Simulation summary

Crystal & Space group & Case & Method & Remark & Result & experiment \\
\hline
AgCu$_2$PS$_4$ & I$\bar{4}$2m, No. 121 & - & optPBE-vdW & - & atomic volume 19 Å³ per atom & - \\
CuPtSb & F-43m & - & mBEEF & - & formation energy per atom -0.4 eV/atom & - \\
BeZn$_3$Se$_2$Te$_2$ & Pmm2, No. 25 & - & HSE06 & - & calculated bandgap 2.3 eV & - \\
ordered Hg$_{0.5}$Zn$_{0.5}$Se$_{0.75}$Te$_{0.25}$ & Pm, No. 6 & - & PBEsol & without LO-TO splitting & highest phonon wavenumber at q = 0 (without LO–TO splitting) 208 cm-1 & - \\
Ag2PbSeTe2 & Cmc21 & on the lattice of Ag2SnSeTe2 & LDA & - & near-Fermi-level density of states (DOS, window half-width ≈ 0.4 eV) 0.530 states/eV per atom & - \\
HfOsIrAl & F$\bar{4}$3m, No. 216 & - & PBEsol & - & shear modulus (VRH average) 129.4 GPa; aggregate Young's modulus Y (VRH) 329.7 GPa; elastic stiffness coefficient c$_{11}$ 410.4 GPa; elastic stiffness coefficient c$_{12}$ 158.9 GPa; elastic stiffness coefficient c$_{44}$ 131.9 GPa & - \\
CuAu & P6/mmm, No. 191 & - & PBEsol & - & atomic volume 16 Å³ per atom & CuAu (P4/mmm): volume 14.39 Å³/atom (diffraction) \\
RbIBr$_2$ (rubidium dibromoiodate) & P6$_3$/mmc, No. 194 & - & LDA & - & conduction-band effective mass 0.91 m₀ & - \\
GeTeSe & P3m1 & - & vdW-DF3-opt2 & - & atomic volume 24 Å³ per atom & - \\
Rb$_2$PdSe$_2$ & Immm, No. 71 & on the lattice of Cs2PdSe2 & r2SCAN & - & average nearest-neighbour interatomic distance 2.976 Å; average of the 17 shortest interatomic distances from the Rb site 4.036 Å & - \\
La$_2$AgCu & Amm2, No. 38 & - & PBEsol & - & transverse sound velocity v$_t$ of the polycrystalline aggregate 1.288 km s⁻¹; θ$_D$ from the mean sound velocity 147.2 K & - \\
CaRuIrAs$_2$ & I$\bar{4}$m2, No. 119 & - & PET-OMAD-S (machine-learned potential) & - & atomic volume 18 Å³ per atom & - \\
ordered Ga$_{0.25}$Al$_{0.75}$As$_{0.75}$Sb$_{0.25}$ & P3m1, No. 156 & +2.4% biaxial strain in the (0001) plane & HSE06 & - & strain component in the direction normal to (0001) -0.967 % & - \\
YTiAl & P4/nmm, No. 129 & - & MACE-MPA-0 (machine-learned potential) & without LO-TO splitting & highest phonon wavenumber at q = 0 (without LO–TO splitting) 249 cm-1 & - \\
Sn$_2$AsSe & R$\bar{3}$m, No. 166 & on the lattice of Sn2AsTe & SCAN+rVV10 & - & near-Fermi-level density of states (DOS, window half-width ≈ 0.2 eV) 0.590 states/eV per atom; ⟨v$_F$⟩ 6.459 10⁵ m/s & - \\
GeO$_2$ (germanium oxide) & Pbca, No. 61 & - & r2SCAN & without LO-TO splitting & highest phonon wavenumber at q = 0 (without LO–TO splitting) 852 cm-1 & GeO2 (rutile, P42/mnm): highest zone-centre phonon 870 cm⁻¹ (single crystal, nonpolarized backscattering Raman) \\
Cs2Rb2NaAg3S4 & Fmm2 & on the lattice of Cs2Rb2K3NaS4 & r2SCAN & - & calculated E$_g$ (direct) 1.308 eV & - \\
Ga7As3Sb4 & R3m & - & LDA & doubtful: it includes the strain energy of another functional's geometry & formation energy per atom -0.2 eV/atom & - \\
LuCoIrGe₂ & I4̄m2 & (001) plane strained biaxially by +1.5% & PBEsol & without LO-TO splitting & highest phonon wavenumber at q = 0 (without LO–TO splitting) 302 cm-1 & - \\
Sn2Sb2Te5 & P-3m1 & - & LDA & - & formation energy per atom -0.2 eV/atom & - \\
YAu$_2$Ge$_2$ & I4/mmm, No. 139 & on the lattice of YPd2Ge2 & HSE06 & - & near-Fermi-level density of states (DOS, window half-width ≈ 0.2 eV) 0.188 states/eV per atom & - \\
ordered Ga$_{0.5}$Al$_{0.5}$Sb & P2$_1$/m, No. 11 & - & r2SCANh & - & calculated bandgap 0.7 eV & - \\
half-Heusler TaFeSb & F$\bar{4}$3m, No. 216 & +0.8% biaxial strain in the (111) plane & r2SCAN & - & a 5.934 Å; mass per unit volume 11.40 g cm⁻³; average nearest-neighbour interatomic distance 2.545 Å; minimum distance from Fe to its nearest neighbors 2.539 Å; longest Fe–neighbour distance in the first coordination sphere 2.580 Å; strain component in the direction normal to (111) -0.698 % & unstrained TaFeSb (cubic half-Heusler, F-43m): a = 5.938 Å (ceramic, powder XRD) \\
AgCuIn$_2$Se$_4$ & I$\bar{4}$2m, No. 121 & - & PBEsol & doubtful & κ$_L$ along the c axis at 300 K 2.351 W m⁻¹ K⁻¹ & - \\